Within MEAM (force field), cubic MnCo in Pm3̄m (+3% uniaxial strain along [001]) is found to have a V/N of 11.4 Å³ per atom.
tetragonal ScZrTaO₆ in P4₂nm (at 20 GPa) was studied in DFT (r2SCAN), where its V/N equals 11.3 Å³ per atom.
hexagonal Zr₃Ti₃Sn₂Ga in P6̄2m was studied in PET-OMat-S (machine-learned potential), where its bulk elastic modulus equals 108 GPa.
tetragonal NaAlSiS₄ in I4̄ was studied in vdW-DF2, where its electron band mass equals 0.39 m_e.
Within DFT (r2SCAN), Ni6AlSe2 in I4mm (on the lattice of Ni6AlTe2) (remark: doubtful: two programs disagree under PBEsol) is found to have a d_avg (Se site to first-shell neighbours) of 2.476 angstrom.
MgPb2Hg2Te5 in Imm2 was studied in AK13 (remark: doubtful), where its electron band mass equals 0.60 m_e.
ZrGeO4 in I41/a (-1.5% biaxial strain in the (001) plane) was studied in hybrid DFT (HSE06), where its calculated minimum direct energy gap equals 6.253 eV, its energy relative to the unstrained structure equals 7.610 meV per atom and its direction-averaged in-plane stress σ_ip (positive for tension) equals -7.679 GPa.
tetragonal TaCoSi in P4̄2m was studied in PET-OMat-S (machine-learned potential), where its S-wave velocity of the polycrystalline material equals 2.874 km s⁻¹ and its Debye temperature (elastic) equals 385.9 K.
trigonal SnPt₂S₄Se₂ in P3m1 (+1.5% biaxial strain in the (0001) plane) was studied in HSE06+D3, where its calculated minimum direct energy gap equals 1.585 eV, its energy relative to the unstrained structure equals 5.550 meV per atom and its direction-averaged in-plane stress σ_ip (positive for tension) equals 2.826 GPa.
Within WC, orthorhombic MnRhAsO in Pmmn (spins up-up-down-down) is found to have a density of electronic states g(E) within roughly 0.4 eV on either side of the Fermi level of 0.462 states/eV per atom, a largest atomic spin magnetic moment of 3.650 Bohr magnetons and a relative total energy (ferromagnetic start = 0) of -44.62 meV per Mn atom.
α-quartz SiO₂ was studied in BKS (force field), where its ΔE relative to I41/amd equals -230.7 meV per atom.
corundum-type V2O3 in R-3c (at 9 GPa) was studied in PET-OMat-S (machine-learned potential), where its V/N equals 10.3 Å³ per atom. As measured, V2O3 (R-3c) at ambient pressure has a volume of 9.91 Å³/atom (diffraction).